{"compound": "ordered Si₀.₅Ge₀.₅S₂", "space_group": "P3̄m1", "system": "superlattice with 1/1 periodicity", "method": "r²SCAN+D3(BJ)", "hole effective mass (harmonic mean over directions) [m_0]": 0.510}
{"compound": "Pd3Sn", "space_group": "Pmmn", "method": "MACE-MPA-0 (machine-learned potential)", "cell volume per atom [Å³/atom]": 16, "lab value": "Pd3Sn (Pm-3m): volume = 15.61 Å³/atom (diffraction)"}
{"compound": "ordered Sc₂Sn₀.₅Ge₀.₅S", "space_group": "P2/m", "system": "superlattice with 1/1 periodicity", "method": "DFT-PBEsol", "cell volume per atom [Å³/atom]": 19}
{"compound": "Co2 Cu3 Pd3", "space_group": "Pmmm", "system": "superlattice with 1/1 periodicity", "method": "HISS", "DOS within ~0.4 eV of EF [states/eV per atom]": 0.203, "spin polarization P close to the Fermi level [%]": -7.69, "max. atomic spin moment ms [μ_B]": 2.696}
{"compound": "ZrCr2Se", "space_group": "Cmcm", "method": "MS2", "remark": "not the ground state; doubtful: it includes the strain energy of another functional's geometry", "heat of formation [eV/atom]": -0.1}
{"compound": "MgTe", "space_group": "Fm-3m", "method": "DFT-r2SCAN", "strong optical absorption onset E_onset at 10 μm⁻¹ [eV]": 3.008, "reflectivity at 589 nm [%]": 26.12, "index of refraction at 589 nm": 3.090, "k (589 nm)": 0.000, "index of refraction at 193 nm": 1.704}
{"compound": "C1 Hf1 Se1 Zr1", "space_group": "P6̄m2", "method": "DFT-PBEsol", "heat of formation [eV/atom]": -1.3}
{"compound": "Cu1 Ga1 N1 Sr1", "space_group": "P4/nmm", "method": "mBEEF", "calculated band-gap energy [eV]": 0.0}
{"compound": "Co2 Fe1 Si1", "space_group": "Fm3̄m", "method": "DFT-HSE06", "calculated band-gap energy [eV]": 0.0}
{"compound": "wurtzite cadmium selenide", "space_group": "P6₃mc", "method": "PBEsol+D3(BJ)", "Hill shear modulus [GPa]": 14.02, "VRH Young's modulus [GPa]": 38.90, "elastic tensor component C11 [GPa]": 77.21, "elastic tensor component C12 [GPa]": 51.11, "elastic tensor component C13 [GPa]": 43.54, "elastic tensor component C33 [GPa]": 88.01, "lab value": "shear modulus = 15.3 GPa, Young's modulus = 50 GPa, C11 = 74.1 GPa, C12 = 45.2 GPa (single crystal, 298 K), C13 = 39.3 GPa (at room temperature, on a single crystal), C33 = 81.7 GPa (hexagonal, 298 K, ultrasound)"}
{"compound": "ferrous chloride", "system": "2D sheet", "method": "r²SCAN+rVV10", "E_vac − EF [eV]": 5.4}
{"compound": "Hf3Zr3Ru4Ir2", "space_group": "Pmma", "system": "2 + 2 superlattice", "method": "DFT-r2SCAN", "calculated band-gap energy [eV]": 0.0}
{"compound": "Au6CuPdIn2", "space_group": "P3m1", "system": "1 + 1 superlattice", "method": "DFT-PBEsol", "cell volume per atom [Å³/atom]": 19}
{"compound": "Ag2 Al2 La1", "space_group": "I4/mmm", "method": "TM", "heat of formation [eV/atom]": -0.3}
{"compound": "Al4 Co1 Fe3", "space_group": "P4/mmm", "method": "DFT-PBEsol", "DOS within ~0.4 eV of EF [states/eV per atom]": 0.963, "spin polarization P close to the Fermi level [%]": -49.76, "max. atomic spin moment ms [μ_B]": 0.718}
{"compound": "LaCuAuGaGe", "space_group": "Imm2", "system": "3 + 3 superlattice", "method": "DFT-HSE06", "DOS within ~0.4 eV of EF [states/eV per atom]": 0.337}
{"compound": "ordered Cr₃Sn₀.₅Ge₀.₅", "space_group": "P3̄m1", "system": "superlattice with 2/2 periodicity", "method": "optB86b-vdW", "DOS within ~0.4 eV of EF [states/eV per atom]": 1.214}
{"compound": "Co1 Ge3 La1", "space_group": "I4mm", "method": "DFT-PBEsol", "cell volume per atom [Å³/atom]": 18, "lab value": "volume = 18.67 Å³/atom (diffraction)"}
{"compound": "Ce1 Cu1 O1 S1", "space_group": "P4/nmm", "method": "SCAN+rVV10", "magnetization M [Bohr magnetons per atom]": 0.2}
{"compound": "Ti3Nb3Si2", "space_group": "P21/m", "system": "2 + 2 superlattice", "method": "DFT-r2SCAN", "cell volume per atom [Å³/atom]": 16}
{"compound": "A15 Nb3Si", "space_group": "Pm-3n", "method": "rSCAN", "remark": "doubtful: it includes the strain energy of another functional's geometry", "heat of formation [eV/atom]": -0.4}
{"compound": "Fe3 Hf4 Ir1", "space_group": "P4/mmm", "method": "DFT-PBEsol", "cell volume per atom [Å³/atom]": 15}
{"compound": "ZnGa2Se2S2", "space_group": "P-42m", "system": "2 + 2 superlattice", "method": "DFT-r2SCAN", "remark": "doubtful", "hole effective mass (harmonic mean over directions) [m_0]": 0.835}
{"compound": "Cu1 P1 Si1 Zr1", "space_group": "P4/nmm", "method": "DFT-PBEsol", "calculated band-gap energy [eV]": 0.0}
{"compound": "Al2 Be1 Te4", "space_group": "I4̄", "method": "DFT-PBEsol", "cell volume per atom [Å³/atom]": 28}
{"compound": "ordered AlGaSe₁.₅S₀.₅Te", "space_group": "Cm", "system": "superlattice with 1/1 periodicity", "method": "SevenNet-l3i5 (machine-learned potential)", "cell volume per atom [Å³/atom]": 29}
{"compound": "Co2 In1 Mg1", "space_group": "P4/mmm", "method": "DFT-r2SCAN", "calculated band-gap energy [eV]": 0.0}
{"compound": "Sn1 Ti2", "space_group": "P6₃/mmc", "method": "DFT-PBEsol", "calculated band-gap energy [eV]": 0.0}
{"compound": "Co4 Mn1 Nb1", "space_group": "F4̄3m", "system": "superlattice with 1/1 periodicity", "method": "SCAN", "DOS within ~0.4 eV of EF [states/eV per atom]": 0.845, "spin polarization P close to the Fermi level [%]": -44.60, "max. atomic spin moment ms [μ_B]": 3.662}
{"compound": "ordered TaMo₁.₅W₁.₅", "space_group": "Pmmm", "system": "superlattice with 1/1 periodicity", "method": "DFT-PBEsol", "DOS within ~0.4 eV of EF [states/eV per atom]": 0.434, "Hill shear modulus [GPa]": 123.4, "VRH Young's modulus [GPa]": 322.7, "Poisson's ratio (Voigt–Reuss–Hill average)": 0.307, "aggregate compressional wave velocity VP [km/s]": 5.327, "vt (polycrystal) [km/s]": 2.808}
{"compound": "Al2 As1 Ga2 N2 P1", "space_group": "Cm", "system": "superlattice with 2/2 periodicity", "method": "MS1", "cell volume per atom [Å³/atom]": 16}
{"compound": "boron monoselenide", "system": "2D sheet, bilayer, parallel stacking, Se over B", "method": "rVV10", "CBM depth below vacuum [eV]": 3.3}